Simulation summary

compound; symmetry; system; method; remark; result; experiment
KBaCeTaO6; F-43m; -; hybrid DFT (HSE06); -; theoretical band gap 3.88 eV; -
monoclinic In8Ga16AsN23(13-1) surface; Pm; -; DFT (r2SCAN); -; surface formation energy 1.51 J/m2; -
trigonal CuZr3S6; P31m; element: Cu, temperature: 600, vacancies: 0; PET-MAD corrected by r²SCAN, by classical dynamics; -; log₁₀ D*_Cu (600 K, perfect crystal, value or upper limit) -5.19 log₁₀ of cm²/s; -
monoclinic Cs13LiMgGe16(100) surface; P21/c; -; DFT (r2SCAN); perhaps lowered by a distortion; surface formation energy 0.23 J/m2; -
rhombohedral CsRb3MgI6; R-3c; -; r²SCAN+rVV10; -; magnetization M 0.00 μB/atom; -
CaIrO3; P21/m; -; DFT (r2SCAN); -; mean atomic volume 11.4 A^3/atom; CaIrO3 (Cmcm): volume = 11.31 Å³/atom (205 K, diffraction)
orthorhombic BeIn2O4; Pnma; pH: 7; a Pourbaix diagram (r²SCAN, with tabulated energies of ions and oxides); -; "energy above the Pourbaix hull at pH = 7 and E = 1.23 V 0.06 eV per atom; dissolved plus gaseous atom fraction on an O- and H-free basis (pH = 7, E = 1.23 V) 0.00 %; volume of O-bearing solid corrosion products normalized to the volume of material consumed (pH 7, 1.23 V) 1.8"; -
tetragonal CoZn3(112) surface; I4/mmm; -; RPBE; on (112), nearest to Co; "activation barrier E_a for dissociating gaseous H2 on the surface, calculated with the RPBE functional 0.15 eV; E_TS for H2 dissociation in RPBE 0.15 eV"; -
monoclinic BiV3O9; P21; -; DFT (r2SCAN); -; mean atomic volume 15.9 A^3/atom; -
orthorhombic ZrMnAl; Cmcm; -; DFT (r2SCAN); -; compression modulus 103 GPa; -
Li3Ca2PN4; P21; -; DFT (r2SCAN); -; high-frequency dielectric constant ε_∞ (r2SCAN) 4.55; -
orthorhombic Ti2VMo3Os; Pnma; -; DFT (r2SCAN); -; magnetization M 0.00 μB/atom; -
monoclinic ordered Ga0.125Al0.875N(001) surface; Cm; -; DFT (r2SCAN); -; surface formation energy 2.30 J/m2; -
monoclinic Mo2Re3O2N8H5; Cm; -; r²SCAN+rVV10; -; theoretical band gap 0.48 eV; -
schafarzikite-type ZnSb2O4; -; -; DFT (r2SCAN); -; "weighted surface energy of the Wulff shape 0.33 J/m2; percentage of total facet area from the dominant form in the equilibrium morphology 61 %; flatness of the Wulff construction 1; elongation of the equilibrium crystal shape 2.14; Wulff crystal sphericity 0.82; formation energy E_f of 5 nm NPs -1.433 eV per atom"; -
orthorhombic MnTi3O8; Cmmm; -; r²SCAN+U; -; "ρ 4.45 g/cm³; energy relative to competing phases 18 meV atom⁻¹"; -
triclinic (VO)2(SO4)2·H2O(-111) surface; P-1; -; r²SCAN+U+rVV10; perhaps lowered by a distortion; surface formation energy 0.38 J/m2; -
orthorhombic ReIr2; Pnma; -; DFT (r2SCAN); -; "shear modulus 200 GPa; elastic modulus (E) 514 GPa"; -
rhombohedral CuBe3AlO5; R-3m; -; DFT (r2SCAN); -; formation energy -2.70 eV per atom; -
orthorhombic Cs3AsS4(011) surface; Pnma; -; r²SCAN+rVV10; -; surface formation energy 0.28 J/m2; -
TlSr2OsMo2O12; C2/c; -; DFT (r2SCAN); -; "ρ 5.67 g/cm³; energy relative to competing phases 23 meV atom⁻¹; atomization energy per atom 5.46 eV per atom"; -
Cs2Au; P-3m1; (01-13) surface; r²SCAN+rVV10; -; electron work function 1.89 eV; -
triclinic Sc5AsS6; P-1; -; DFT (r2SCAN); -; magnetization M 0.00 μB/atom; -
half-Heusler HfPtSn(331) surface; -; -; DFT (r2SCAN); may be polar; surface formation energy 2.00 J/m2; -
monoclinic Ca36N11HTe18; C2; -; DFT (r2SCAN); -; formation energy -1.51 eV per atom; -
triclinic Na12B3N7; P1; -; DFT (r2SCAN); -; theoretical band gap 0.67 eV; -
trigonal Ta9Sn3N4; P-31m; -; DFT-PBEsol; -; magnetization M 0.00 μB/atom; -
rhombohedral AuTi2(PO4)3; R-3c; -; hybrid DFT (HSE06); -; "theoretical direct gap E_g^dir 3.33 eV; ρ 4.12 g/cm³"; -
RbV18S4; P4/mmm; -; DFT (r2SCAN); -; formation energy -0.43 eV per atom; -
monoclinic Lu7BiO12; C2/c; -; DFT (r2SCAN); -; formation energy -3.52 eV per atom; -
Hf5Tl2B8; R-3m; -; DFT (r2SCAN); -; "weighted surface energy of the Wulff shape 0.90 J/m2; percentage of total facet area from the dominant form in the equilibrium morphology 75 %; flatness of the Wulff construction 5.59; elongation of the equilibrium crystal shape 1; Wulff crystal sphericity 0.58; formation energy E_f of 5 nm NPs -0.679 eV per atom"; -
monoclinic Cu7HfTa7TcN16(110) surface; C2/m; -; DFT (r2SCAN); may be polar; surface formation energy 1.48 J/m2; -